First-principles data

hexagonal Al$_2$Gd (No. 194) by DFT (r2SCAN) -> cell volume per atom 20.5 A^3/atom
orthorhombic KVO$_3$ (potassium metavanadate) (No. 57) by DFT (r2SCAN) -> cell volume per atom 15.7 A^3/atom; vs experimental value: volume 15.87 Å³/atom (diffraction)
cubic Pd$_3$Li (No. 221) by DFT (PBE) -> cell volume per atom 14.6 A^3/atom
triclinic Ni$_8$Cs$_9$O$_{17}$ (No. 2) by DFT (r2SCAN) -> cell volume per atom 22.4 A^3/atom
orthorhombic Al$_3$NiY (No. 62) by DFT (r2SCAN) -> cell volume per atom 17.4 A^3/atom
BaZnBr4 (P-421c) by DFT (r2SCAN) -> cell volume per atom 34.2 A^3/atom
monoclinic Cr$_2$LiTe$_4$ (No. 12) by DFT (PBE) -> cell volume per atom 25.1 A^3/atom
orthorhombic OsScB$_2$ (No. 62) by DFT (r2SCAN) -> cell volume per atom 11.3 A^3/atom
La3SbO3F3 (R-3m) by r2SCAN+D4 -> cell volume per atom 17.7 A^3/atom
Y₂MnTe₄ (Fd3̄m) by DFT (PBE) -> cell volume per atom 34.4 A^3/atom
orthorhombic Cd$_2$PdLa (No. 63) by DFT (PBE) -> cell volume per atom 23.8 A^3/atom
orthorhombic MgBa$_2$LiAs$_2$ (No. 72) by DFT (r2SCAN) -> cell volume per atom 26.9 A^3/atom
PdSn2 (Cmce) by DFT (r2SCAN) -> cell volume per atom 21.8 A^3/atom; vs experimental value: PdSn2 (I41/acd): volume 21.37 Å³/atom (diffraction)
rhombohedral VCrO$_3$ (No. 148) by r2SCAN+rVV10 -> cell volume per atom 9.7 A^3/atom
L12 Pt$_3$Mn by DFT (PBE) -> cell volume per atom 15.1 A^3/atom; vs experimental value: volume 14.83 Å³/atom (diffraction)
orthorhombic BeSiTe$_3$ (No. 54) by r2SCAN+rVV10 -> cell volume per atom 30.0 A^3/atom